Volume, by material and method

K2S3O6 (Pnma): calculated: r2SCAN 17.49 Å³/atom | lab: 17.43 Å³/atom (diffraction)
C6H4Br2ClN (P21/c): calculated: r²SCAN+rVV10 13.48 Å³/atom | lab: 14.33 Å³/atom (296 K, diffraction)
NaLa(SO4)2·H2O (P3121): calculated: r2SCAN 12.48 Å³/atom | lab: 12.41 Å³/atom (296 K, diffraction)
C14H16 (P-1): calculated: r²SCAN+rVV10 8.09 Å³/atom | lab: 8.60 Å³/atom (173 K, diffraction)
C15H12BrFN2O4 (P1): calculated: r²SCAN+rVV10 10.11 Å³/atom | lab: 10.53 Å³/atom (100 K, diffraction)
NH4CdCl3-type RbSnI3: calculated: r²SCAN+rVV10 41.26 Å³/atom; HSE06+D3 39.63 Å³/atom | lab: 41.84 Å³/atom (diffraction)
brucite Mg(OH)2 (P-3m1): calculated: PBE 8.52 Å³/atom; PBE0 8.21 Å³/atom; PBEsol 7.87 Å³/atom | lab: 8.15 Å³/atom (diffraction)
K2LiAlF6 (P-3m1): calculated: r²SCAN0 11.99 Å³/atom; r2SCAN 12.2 Å³/atom | lab: 12.52 Å³/atom (diffraction)
Am (P63/mmc): calculated: r2SCAN 33.76 Å³/atom | lab: 29.40 Å³/atom (diffraction)
C6H11N3O3 (P21): calculated: r²SCAN+rVV10 8.88 Å³/atom | lab: 9.46 Å³/atom (296 K, diffraction)
C10H8N4O2 (P21/c): calculated: r²SCAN+rVV10 9.89 Å³/atom | lab: 10.57 Å³/atom (224 K, diffraction)
CsCd(SCN)3 (P21/c): calculated: r2SCAN 22.5 Å³/atom | lab: 21.99 Å³/atom (diffraction)
γ-Ca2GeO4: calculated: HSE06 14.52 Å³/atom; r²SCAN0 14.27 Å³/atom; PBE0 14.5 Å³/atom | lab: 14.46 Å³/atom (295 K, diffraction); 14.46 Å³/atom (295 K, diffraction)
EuAgBi (P63/mmc): calculated: r2SCAN 28.63 Å³/atom; PBEsol 26.5 Å³/atom; PET-OMat-S (machine-learned potential) 29.11 Å³/atom | lab: 27.94 Å³/atom (diffraction)
orthorhombic perovskite TbScO3: calculated: HSE06 12.29 Å³/atom; PBE 12.58 Å³/atom; vdW-DF2 13.13 Å³/atom | lab: 12.39 Å³/atom (diffraction)
WO2 (P21/c): calculated: r2SCAN 9.936 Å³/atom; LDA 9.678 Å³/atom; PBE 10.19 Å³/atom | lab: 11.09 Å³/atom (diffraction)